According to DFT (PBEsol), AlPd3 in Pm-3m has an atomic volume of 14.3 A^3/atom.
At the HISS level, TiTe in P-6m2 shows an atomic volume of 20.4 A^3/atom. Experiment gives TiTe (P63/mmc) a volume of 20.34 Å³/atom (diffraction).
According to PET-OMat-S (machine-learned potential), PdNi<sub>2</sub>InSb in P3m1 has an atomic volume of 16.9 A^3/atom.
At the DFT (PBEsol) level, Sc3CuO in Cmcm shows an atomic volume of 15.6 A^3/atom.
At the r2SCAN meta-GGA level, infinite-layer CaFeO<sub>2</sub> in P4/mmm (4 GPa) shows an atomic volume of 11.5 A^3/atom. Measurements on CaFeO2 (P4/mmm) at ambient pressure find a volume of 12.69 Å³/atom (diffraction).
According to r2SCAN meta-GGA, Ba<sub>4</sub>Co<sub>4</sub>SiGe<sub>3</sub> in I4mm (biaxially strained by +1% in the (001) plane) has an atomic volume of 27.3 A^3/atom.
According to r2SCAN meta-GGA, Ag3Ru4 in R-3m (-2% biaxial strain in the (0001) plane) has an atomic volume of 14.8 A^3/atom.
At the r2SCAN meta-GGA level, Sr<sub>4</sub>PSbICl in P-1 (P-1 atomic arrangement) shows an atomic volume of 36.0 A^3/atom.